Q: What does r²SCAN give for the (0001) facet of Zr$_4$PbC$_3$ (zirconium lead carbide) in R$\bar{3}$m?
A: The surface energy is 1.47 J m⁻².

Q: What does r²SCAN give for intermetallic MnFeGa in P6$_3$/mmc?
A: The E$_{form}$ is -0.10 eV per atom.

Q: What does HSE06 give for SbTeSe in C2/m?
A: The theoretical lowest direct bandgap is 0.72 eV.

Task: estimate the AFQMC on cohesion (against r²SCAN) result for Sr2HgP2 in I4/mmm.
Answer: AFQMC correction to the cohesive energy -0.06 eV per atom

Task: estimate the r²SCAN result for intermetallic Sc$_3$CuGa$_2$ in P$\bar{3}$m1.
Answer: E$_{form}$ -0.54 eV per atom

Task: estimate the HSE06 result for CsAg$_3$Se$_2$ (cesium silver selenide) in C2/m.
Answer: theoretical lowest direct bandgap 0.97 eV

Task: estimate the r²SCAN result for the (1 0 1) γ-TiAl surface.
Answer: surface energy 1.68 J m⁻²

Q: What does G₀W₀@r²SCAN (with r²SCAN's spin-orbit coupling added) give for HgZn2Te2S in Cmc21?
A: The theoretical min. direct gap (G0W0, incl. SOC) is 1.61 eV and the theoretical G0W0+SOC direct–fundamental gap difference is 0.00 eV.

Q: What does r²SCAN give for the (0 4 1) facet of Mn$_2$CoB$_2$ (manganese cobalt boride) in Cmmm?
A: The surface energy is 2.63 J m⁻².

Task: estimate the r²SCAN+DMFT at 600 K with a fixed double counting, paramagnetic result for intermetallic Hf$_4$NbSn$_3$ in I4/mcm.
Answer: DMFT gap in the paramagnetic phase 0.0 eV, effective mass enhancement from dynamical mean-field theory 1.03, γ$_{DMFT}$ per f.u. 13.6 mJ/(mol K²), instantaneous on-site magnetic moment m$_{inst}$ (DMFT) 1.732 μ_B and DMFT local moment m$_{loc}$ on long timescales 0.12 μ_B

Q: What does a photovoltaic cell's simulation (drift-diffusion, with HSE06's gap and AMSET on r²SCAN's bands) give for ordered Ge$_{0.3125}$Si$_{0.6875}$ in P1?
A: The η$_{PV}$ (520 nm laser illumination) is 13.7 %, the fill factor under 520 nm laser illumination is 72 %, the short-circuit current per unit incident power under 520 nm laser illumination is 392 mA/W and the open-circuit photovoltage under laser excitation at 520 nm is 0.49 V.

Task: estimate the r²SCAN result for B1 RbF (no spin).
Answer: average volume per atom 22.4 Å³/atom
When RbF (Fm-3m) is measured, the volume is 22.43 Å³/atom (diffraction).

Task: estimate the HSE06 result for Gd$_3$ScO$_6$ (gadolinium scandium oxide) in Ia$\bar{3}$.
Answer: average volume per atom 14.7 Å³/atom

Q: What does r²SCAN give for BaNi2Sb4 in Fddd?
A: The theoretical E$_{gap}$ is 0.00 eV.

Q: What does r²SCAN give for TmVO$_3$ (thulium vanadium oxide) in Pnma?
A: The bulk elastic modulus is 206 GPa.

Q: What does r²SCAN+U give for 4H-SrMnO$_3$?
A: The magnetic moment is 0.00 Bohr magnetons per atom.

Q: What does r²SCAN give for post-perovskite CaPtO$_3$?
A: The magnetic moment is 0.00 Bohr magnetons per atom.

Q: What does r²SCAN give for MgCu2-type ZrZn$_2$ (no spin)?
A: The average volume per atom is 16.5 Å³/atom.
When ZrZn2 (Fd-3m) is measured, the volume is 16.86 Å³/atom (diffraction).

Q: What does r²SCAN give for MnGaSi (manganese gallium silicide) in P4/nmm?
A: The density is 6.02 g/cm^3, the energy above the convex hull of competing phases is 55 meV atom⁻¹, the cohesion energy is 3.75 eV per atom and the total density of states (TDOS) at E$_F$ is 0.31 per eV per atom.

Task: estimate the optB86b-vdW result for Bi$_2$Ge$_3$Se$_6$ in R3m.
Answer: density 6.54 g/cm^3, energy above the convex hull of competing phases 46 meV atom⁻¹ and total density of states (TDOS) at E$_F$ 0.19 per eV per atom

Task: estimate the r²SCAN result for YMnO3 in P63cm.
Answer: average volume per atom 12.3 Å³/atom
Experiment gives it a volume of 12.41 Å³/atom (293 K, diffraction).

Q: What does r²SCAN give for SrNi2Ge in P63/mmc?
A: The E$_{form}$ is -0.41 eV per atom.

Q: What does r²SCAN give for WC-type VN?
A: The tensile strain at maximum stress is 32 % and the theoretical tensile strength along c is 132.9 GPa.

Task: estimate the the RPA on formation and cohesion (on r²SCAN's orbitals) result for intermetallic YMnAl in Imma.
Answer: RPA cohesive energy 3.69 eV per atom